DFT results

Sc3In2Al3N8 (Cm) (Cm order with 50% unlike pairs) was studied in LDA (remark: doubtful: it includes the strain energy of another functional's geometry), where its heat of formation equals -1.38 eV per atom.
W4Se5S3 (Cm) (-2.4% biaxial strain in the (100) plane) was studied in PBE+D3(BJ), where its calculated energy band gap equals 0.91 eV.
Within LDA, In4P3Sb (Amm2) is found to have a bulk modulus of 63 GPa.
CsO3Cl (R3m) (+0.75% biaxial strain in the (11-20) plane) was studied in PBE, where its V/N equals 21.8 Å^3/atom. In the lab, unstrained CsO3Cl (R3m) shows a volume of 19.67 Å³/atom (298 K, diffraction).